Calculated properties

CsCl-type PtSc
functional: DFT (PBE)
lattice parameter along the a axis: 3.303 Å
ρ<sub>calc</sub>: 11.06 g/cm^3
avg. NN distance r<sub>NN</sub>: 2.861 Å
observed: a = 3.268 Å